{"formula": "BaSr4Ca", "sg": "P4/mmm", "case": "(101) surface, 13.3 Å film", "xc": "r2SCAN+SOC", "electronic DOS in a window of about ±0.2 eV centered on the Fermi energy [states/eV per atom]": 1.464}
{"formula": "MgZr₃O", "sg": "Pm3̄m", "case": "N substitutional on O, 1 in 8", "xc": "r2SCAN+rVV10", "remark": "doubtful: it includes the strain energy of another functional's geometry", "substitution energy E_sub [eV]": 1.38}
{"formula": "cubic dilithium sulfide", "xc": "rSCAN", "calculated maximum bandgap in the neighbourhood of the Fermi energy [eV]": 3.844, "calculated ε(lowest unoccupied) − ε(highest occupied) [eV]": 3.844}
{"formula": "Sc₅CuS₈", "sg": "F4̄3m", "xc": "RS-DDH", "calculated maximum bandgap in the neighbourhood of the Fermi energy [eV]": 2.101, "calculated ε(lowest unoccupied) − ε(highest occupied) [eV]": 2.101}
{"formula": "PdBiSe", "sg": "P213", "case": "(001) surface, 6.4 Å film", "xc": "PBEsol", "calculated min. direct gap [eV]": 0.444}
{"formula": "InAlS2", "sg": "C2/m", "xc": "PBEsol", "formation energy [eV/atom]": -0.79}
{"formula": "ZrSe₂I₂", "sg": "C2/m", "case": "ultrathin sheet, 1 layer", "xc": "r2SCAN+D3(BJ)", "formation energy [eV/atom]": -1.12}
{"formula": "orthorhombic palladium monogermanide", "case": "(110) facet, 9.1 Å film", "xc": "r2SCAN+SOC", "vacuum work function [eV]": 4.49}
{"formula": "Ta₂NbN₃", "sg": "P6₃/mmc", "case": "Pb substitutional on Ta, 1 in 16", "xc": "HSE06", "substitution energy E_sub [eV]": 6.93}
{"formula": "InCdTiCl6", "sg": "P312", "case": "(11-20) surface, 13.2 Å film", "xc": "r2SCAN", "highest spin moment of any atom [μB]": 0.869}
{"formula": "Sc₁₀Ga₃Bi₃", "sg": "P6̄2m", "case": "neutral native Bi interstitial, 32-atom cell, from the pure elements", "xc": "r2SCAN", "E_form [eV]": -0.33}
{"formula": "Ba₃Pd₂Ga₂", "sg": "Immm", "case": "(100) facet, 8.7 Å film", "xc": "HSE06", "vacuum work function [eV]": 2.58}
{"formula": "BaMoO₄ (barium molybdate(VI))", "sg": "C2/c", "case": "As substitutional on Mo, 1 in 4", "xc": "r2SCAN", "cell spin magnetic moment [μB]": 1, "highest spin moment of any atom [μB]": 0.201}
{"formula": "Hf₄SnS₃Se₇", "sg": "P3m1", "xc": "r2SCAN+D3(BJ)", "formation energy [eV/atom]": -1.41}
{"formula": "LiMgN", "sg": "F-43m", "xc": "evGW0@r2SCAN", "calculated min. direct gap [eV]": 4.166, "observed": "LiMgN (alloy, Fm-3m): band gap = 3.2 eV (photoacoustic spectroscopy)"}
{"formula": "HfVS₄", "sg": "P3̄m1", "case": "Ti substitutional on vanadium, 1 in 6", "xc": "HSEsol", "cell spin magnetic moment [μB]": 5, "highest spin moment of any atom [μB]": 1.174}
{"formula": "Pd₈TaIn₇", "sg": "I4mm", "case": "close pair", "xc": "PET-MAD-S 1.6 (machine-learned potential)", "defect pairing energy (negative when pairing is favourable) [eV]": 0.108}
{"formula": "YNiGe₂", "sg": "Cmcm", "case": "(001) facet, 6.2 Å film", "xc": "HSE06", "electronic DOS in a window of about ±0.2 eV centered on the Fermi energy [states/eV per atom]": 0.611}
{"formula": "ordered Y₂AgIn₀.₅Ga₀.₅", "sg": "R3̄m", "case": "neutral Ga-on-Y antisite defect (14-fold site), 32-atom cell, from the pure elements", "xc": "r2SCAN+SOC", "remark": "doubtful: it includes the strain energy of another functional's geometry", "E_form [eV]": 1.10}
{"formula": "BaMgPtGe2", "sg": "I-4m2", "xc": "HSE06", "calculated bandgap [eV]": 0.00}
{"formula": "Pd4Au3Sn", "sg": "I4/mmm", "case": "(100) surface, 8.4 Å film", "xc": "HSE06", "remark": "doubtful: it includes the strain energy of another functional's geometry", "γ_surf [J/m2]": 1.15}
{"formula": "Ir₂RhAl₈", "case": "slab model of the (001) surface, about 11 Å thick (on the ordered crystal's own axes), with Pt for the outermost Al", "xc": "HSE06", "electronic DOS in a window of about ±0.2 eV centered on the Fermi energy [states/eV per atom]": 0.350}
{"formula": "Co₂Ge₃", "sg": "C2/c", "case": "(010) facet, 9.9 Å film", "xc": "HSE06", "electronic DOS in a window of about ±0.2 eV centered on the Fermi energy [states/eV per atom]": 0.280}
{"formula": "Pd₂Si (dipalladium silicide)", "sg": "Fm3̄m", "case": "As substitutional on Si, 1 in 8", "xc": "r2SCAN", "a-axis lattice constant [Å]": 5.710, "average nearest-neighbor distance at the 8-coordinate dopant site [Å]": 2.522, "ΔV_atom/V_atom [%]": 1.339}